crystal & space group & system & method & remark & result & lab value \\
\hline
ordered Hf0.5Zr0.5O2 & Cmmm & - & WC & doubtful: it includes the strain energy of another functional's geometry & formation energy -3.59 eV per atom & - \\
orthorhombic Ag3Sn & - & - & PBE & - & lattice constant a 4.877 Å; lattice constant b 6.058 Å; lattice constant c 5.259 Å & a = 4.78, b = 5.968, c = 5.184 Å (diffraction, on the paper's own axes) \\
Fe2CoNi & P4/mmm & - & PBEsol & - & bulk modulus 170 GPa & - \\
Ga2Al2PAs3 & P1 & Ga_As× defect (site 2 of 3), 32-atom cell, μi = μi(pure element) & PBE & - & formation energy 2.37 eV & - \\